DFT results

According to HSE06, Li2CdGeS3Se [Cm] has a computed energy gap of 3.0 eV.

At the TM level, tetragonal Ca₂Ge₃MgPt₄ [P4̄m2, No. 115] (under biaxial strain of -1% in the (110) plane) shows a density of states N(E) averaged over approximately E_F ± 0.2 eV of 0.540 states/eV per atom.

At the SCAN level, orthorhombic AlInPSb [P222₁, No. 17] (remark: doubtful: it includes the strain energy of another functional's geometry) shows a formation energy from the elements of -0.3 eV per atom.

At the BEEF-vdW level, tetragonal Ni₂Sb₂Sr [I4/mmm, No. 139] shows a density of states N(E) averaged over approximately E_F ± 0.2 eV of 0.521 states/eV per atom.

According to PET-MAD-S 1.6 (machine-learned potential), rhombohedral Ca₂Rh₃Zn [R3̄m, No. 166] ([0001] axis strained by +2%, remaining dimensions unchanged) has an elastic strain energy of 4.209 meV/atom and an axial stress under uniaxial loading (tensile positive) of 3.775 GPa.

At the MACE-MPA-0 (machine-learned potential) level, hexagonal Co₁₂Mo₂TaW [P6̄m2, No. 187] (under biaxial strain of -2% in the (0001) plane) shows an elastic strain energy of 15.10 meV/atom and an average in-plane normal stress (+ tensile, − compressive) of -10.78 GPa.

According to rVV10, triclinic C₁₄H₁₄N₄O₄ [P1̄, No. 2] has a mean atomic volume of 9 A^3/atom. In the lab, it shows a volume of 9.93 Å³/atom (298 K, diffraction).

According to PBEsol, tetragonal Al₃Co₂ [I4/mmm, No. 139] has a R(589 nm) of 49.88 %, a refractive index at a wavelength of 589 nm of 3.575, an extinction coefficient at 589 nm of 2.757, a refractive index at a wavelength of 193 nm of 1.372 and an extinction coefficient at 193 nm of 2.465.

According to PBEsol, orthorhombic Ag₂HfSe₃ [Cmc2₁, No. 36] has a density ρ of 7.001 g/cc, an average distance from each atom to its closest neighbor of 2.507 angstrom, a cell length a of 11.77 angstrom, a lattice constant b of 7.231 angstrom, a unit cell dimension c of 7.034 angstrom and an average distance from the Hf site to its 4 nearest neighbors of 2.519 angstrom.

At the SCAN+rVV10 level, MgScCuZn [P-43m] (remark: doubtful: it includes the strain energy of another functional's geometry) shows an energy per atom referenced to the F4̄3m atomic arrangement of 53.44 meV/atom.

At the PET-OMat-S (machine-learned potential) level, orthorhombic CoIrRhV [Pmmm, No. 47] (under biaxial strain of +1.6% in the (001) plane) shows a mean atomic volume of 13 A^3/atom.

At the HSE06 level, tetragonal CoIrRu₄Si₂ [P4̄m2, No. 115] (remark: doubtful) shows a mean atomic volume of 13 A^3/atom.